[optB86b-vdW+U] half-Heusler BiPtEr, +2% biaxial strain in the (001) plane: D(E) averaged from about 0.2 eV below to about 0.2 eV above E_F = 1.068 states/eV per atom, mean Fermi velocity ⟨v_F⟩ = 0.375 10⁵ m/s, spin polarisation near the Fermi level = -93.66 %, largest local spin magnetic moment μ_spin = 2.993 μB
[DFT-r2SCAN] LuNaTe2 [P-3m1, No. 164]: theoretical density = 6.095 g/cm^3, average nearest-neighbor distance = 3.093 angstrom, lattice constant a = 4.323 angstrom, lattice constant c = 7.629 angstrom, mean bond length between the Lu site and its 6 nearest neighbours = 3.042 angstrom
[MS2] CrB-type YSi [Cmcm], -4.5% uniaxial strain along [010]: D(E) averaged from about 0.2 eV below to about 0.2 eV above E_F = 0.501 states/eV per atom, mean Fermi velocity ⟨v_F⟩ = 4.563 10⁵ m/s
[TPSS] TiSe2 [Pbcn], -2.4% biaxial strain in the (001) plane: calculated E_g = 0.00 eV [experiment: unstrained TiSe2 (1T, normal state (1x1x1), P-3m1): band gap 0.07 eV (300 K, earlier equilibrium experiments)]
[r2SCAN+D3(BJ)] ordered ZrTe0.5Se0.5 [Imma, No. 74]: D(E) averaged from about 0.4 eV below to about 0.4 eV above E_F = 0.556 states/eV per atom, highest phonon frequency at q = 0 for the cell used in the calculation = 220.5 1/cm, excess enthalpy over a mechanical mixture of P4/nmm ZrTe and P4/nmm ZrSe = 27.78 meV per atom
[DFT-r2SCAN] PbSnGe2 [Pmc21, No. 26]: lowest Γ-point phonon frequency excluding acoustic modes (imaginary reported as negative) = 28.80 1/cm
[DFT-r2SCAN] Al3RhIr2Ru3Ti3 [Imm2, No. 44]: highest phonon frequency at q = 0 for the cell used in the calculation = 373.7 1/cm, excess enthalpy over a mechanical mixture of F-43m TiRuRhAl and F-43m TiRuIrAl = 0.509 meV per atom
[DFT-r2SCAN] SrAsPN4 [Cc, No. 9]: theoretical density = 4.436 g/cm^3, average nearest-neighbor distance = 1.803 angstrom, lattice constant a = 7.181 angstrom, b-axis lattice constant = 12.23 angstrom, lattice constant c = 5.423 angstrom, angle between the a and c axes of the conventional cell = 128.3 deg
[SevenNet-0 (machine-learned potential)] AgAu4Ti [C2/m, No. 12]: bulk elastic modulus = 128 GPa
[MACE-MPA-0+D3(BJ) (machine-learned potential)] In3Ga4P6As [R3m], +3% biaxial strain in the (0001) plane, other dimensions held: energy difference ΔE with respect to the unstrained lattice = 21.22 meV per atom, half-trace of the in-plane stress tensor (compression negative) = 4.610 GPa
[DFT-r2SCAN] ZnCdCuO3 [P-3m1, No. 164]: lowest Γ-point phonon frequency excluding acoustic modes (imaginary reported as negative) = -439.6 1/cm
[DFT-PBEsol] Ga2InAsNSb [P1, No. 1] (remark: doubtful: it relaxed to a cell whose proportions differ from the given one's by over 8%): D(E) averaged from about 0.4 eV below to about 0.4 eV above E_F = 0.077 states/eV per atom, excess enthalpy over a mechanical mixture of Cm InGa2As2Sb and Cm InGa2N2Sb = 9.605 meV per atom
[PET-OMat-S (machine-learned potential)] NbMo2In9 [Fmmm]: bulk elastic modulus = 85 GPa
[DFT-r2SCAN] ZnCuPdSc [F-43m, No. 216]: volume per atom = 15.2 A^3/atom
[PET-MAD-S 1.6 (machine-learned potential)] Sc2PdAl6 [P-3m1]: elastic stiffness constant C44 = 33.85 GPa, ν_VRH = 0.285, longitudinal sound speed in the polycrystalline material = 6.181 km/s, transverse sound velocity v_t of the polycrystalline aggregate = 3.391 km/s, Debye temperature derived from elastic moduli = 433.9 K
[DFT-PBEsol] Al2Cu2PdPtTi2 [P-4m2, No. 115]: calculated E_g = 0.00 eV
[PET-OMat-S (machine-learned potential)] PtV3Hf2 [R-3m, No. 166] (remark: without LO-TO splitting): highest optical phonon frequency at Γ = 318 1/cm
[r2SCAN+D3(BJ)] ordered HgTe0.75Se0.25 [Pm, No. 6]: theoretical density = 8.228 g/cm^3, average nearest-neighbor distance = 2.696 angstrom, lattice constant a = 6.319 angstrom, b-axis lattice constant = 4.431 angstrom, lattice constant c = 9.112 angstrom, angle between the a and c axes of the conventional cell = 90.44 deg
[DFT-PBEsol] Ca2Br3F [Pn-3m, No. 224]: mean electronic dielectric constant ε_∞ = 3.407, n_∞ (orientational average) = 1.846, birefringence (n_e − n_o) = 0.000
[DFT-HSE06] Ba4Ge3O10 [I4/mmm, No. 139], -1.5% uniaxial strain along [110]: lowest Γ-point phonon frequency excluding acoustic modes (imaginary reported as negative) = 65.84 1/cm
[DFT-PBEsol] YBaSe2F [P4/mmm, No. 123]: calculated min. direct gap = 1.688 eV
[DFT-r2SCAN] Na3InP2 [Ibam], -1% biaxial strain in the (001) plane: lattice constant a = 6.620 angstrom, b-axis lattice constant = 13.63 angstrom, lattice constant c = 6.492 angstrom, theoretical density = 2.787 g/cm^3, average nearest-neighbor distance = 2.727 angstrom, shortest Na–neighbor distance in the first coordination shell = 2.812 angstrom
[DFT-HSE06] Pb5SiC2 [R3m, No. 160]: E_form = 1.00 eV per atom
[DFT-PBEsol] AgScMg4 [P4/mmm, No. 123]: lattice constant a = 3.284 angstrom, lattice constant c = 11.63 angstrom, theoretical density = 3.311 g/cm^3, average nearest-neighbor distance = 2.977 angstrom
[MACE-MPA-0 (machine-learned potential)] ordered Rb0.5Li0.5Br [Immm, No. 71], -1.5% uniaxial strain along [100]: volume per atom = 33.0 A^3/atom [experiment: unstrained Rb0.5Li0.5Br (Cmcm): volume 31.56 Å³/atom (diffraction)]
[AM05] AlLiRb2F6 [P-3m1, No. 164]: lowest Γ-point phonon frequency excluding acoustic modes (imaginary reported as negative) = 53.24 1/cm
[PBEsol+D3(BJ)] SnZnAu2Te4 [I-42m, No. 121], on the lattice of Ag2ZnSnTe4: calculated E_g = 0.00 eV
[rVV10] In2PbGeTe2 [Cm], +3% biaxial strain in the (001) plane: maximum first-shell bond length around germanium = 2.807 angstrom, strain component in the direction normal to (001) = -2.082 %
[DFT-HSE06] Sr2TiNbO6 [I4/m], +3% uniaxial strain along [110], other dimensions held: calculated E_g = 0.00 eV
[DFT-PBEsol] Co2CdP2 [I4/mmm, No. 139], +1.5% biaxial strain in the (100) plane, other dimensions held: D(E) averaged from about 0.2 eV below to about 0.2 eV above E_F = 0.645 states/eV per atom, energy difference ΔE with respect to the unstrained lattice = 6.952 meV per atom, half-trace of the in-plane stress tensor (compression negative) = 5.362 GPa
[DFT-r2SCAN] scheelite-type BaMoO4 [I41/a], -1.5% biaxial strain in the (001) plane: volume per atom = 16.5 A^3/atom [experiment: unstrained BaMoO4 (I41/a): volume 16.67 Å³/atom (298 K, diffraction)]
[PET-OMat-S (machine-learned potential)] TiBaN2 [I-42d, No. 122]: E_form = -1.27 eV per atom